First-principles data

trigonal KAgAl2Br8 (P-3); DFT-HSE06; theoretical least direct gap 4.53 eV; theoretical band gap with spin-orbit coupling 4.41 eV
Ra2AmNbO6 (Fm-3m); DFT-HSE06; theoretical least direct gap 2.57 eV
monoclinic CuMn(PO4)2 (P2_1/m); DFT-HSE06; theoretical least direct gap 0.51 eV
triclinic K3Co2Cl8 (P-1); DFT-HSE06; theoretical least direct gap 0.13 eV
orthorhombic Cs3ClF6 (Immm); DFT-HSE06; theoretical least direct gap 4.27 eV; theoretical band gap with spin-orbit coupling 4.22 eV
monoclinic YMo2SbO9 (C2/c); DFT-HSE06; theoretical least direct gap 4.27 eV; theoretical band gap with spin-orbit coupling 4.22 eV; theoretical least direct gap with spin-orbit coupling 4.27 eV
trigonal KMnInF6 (P-31c); DFT-HSE06; theoretical least direct gap 4.33 eV
monoclinic PtGeS4 (P2/m); DFT-HSE06; theoretical least direct gap 2.15 eV; theoretical band gap with spin-orbit coupling 1.87 eV; theoretical least direct gap with spin-orbit coupling 2.15 eV
tetragonal Li2UPuF8 (I-4); r²SCAN+U; theoretical least direct gap 1.96 eV; theoretical band gap with spin-orbit coupling 0.47 eV
trigonal RbUV2O8 (P-3m1); r²SCAN+U; theoretical least direct gap 2.08 eV; theoretical band gap with spin-orbit coupling 1.80 eV
monoclinic AgGa5Se8 (C2); DFT-HSE06; theoretical least direct gap 1.24 eV; theoretical band gap with spin-orbit coupling 1.20 eV
K5IrO6 (C2/m); DFT-HSE06; theoretical least direct gap 1.39 eV
rhombohedral Na2PbMnBr6 (R3); DFT-HSE06; theoretical least direct gap 4.27 eV; theoretical band gap with spin-orbit coupling 3.54 eV
orthorhombic cadmium antimonide (Pbca); DFT-HSE06; theoretical least direct gap 0.81 eV; theoretical band gap with spin-orbit coupling 0.50 eV; theoretical least direct gap with spin-orbit coupling 0.78 eV; vs observed: band gap = 0.45 eV (300 K, quoted from Ermanis and Miller)
hexagonal quicklime (P6_3/mmc); DFT-HSE06; theoretical least direct gap 4.58 eV; theoretical band gap with spin-orbit coupling 4.58 eV; vs observed: CaO (Fm-3m): band gap = 7.0 eV; CaO (phase not stated): smallest direct gap = 6.93 eV (85 K, from exciton states)
orthorhombic MnFeO(BO3) (Pnma); DFT-HSE06; theoretical least direct gap 1.52 eV
Na2CeMnSe4 (P2/m); DFT-HSE06; theoretical least direct gap 1.27 eV
orthorhombic RbDy2CuSeS3 (Cmcm); DFT-HSE06 (remark: 4f levels left out); theoretical least direct gap 1.85 eV
orthorhombic CsGaGeSe3 (Cmcm); DFT-HSE06; theoretical least direct gap 1.41 eV; theoretical band gap with spin-orbit coupling 1.00 eV
rhombohedral Pb4Eu3BiO14 (R-3m); DFT-HSE06; theoretical least direct gap 2.57 eV
triclinic C20H15ClN2O (P-1); DFT-HSE06; theoretical least direct gap 2.42 eV; theoretical band gap with spin-orbit coupling 2.42 eV
trigonal LiAgNpCl6 (P-31c); DFT-HSE06; theoretical least direct gap 3.08 eV
trigonal Rb3Y(BO3)2 (P-3m1); DFT-r2SCAN; theoretical least direct gap 3.30 eV
Na3La2AcSe6 (C2/m); DFT-HSE06; theoretical least direct gap 3.12 eV; theoretical band gap with spin-orbit coupling 2.80 eV; theoretical least direct gap with spin-orbit coupling 3.08 eV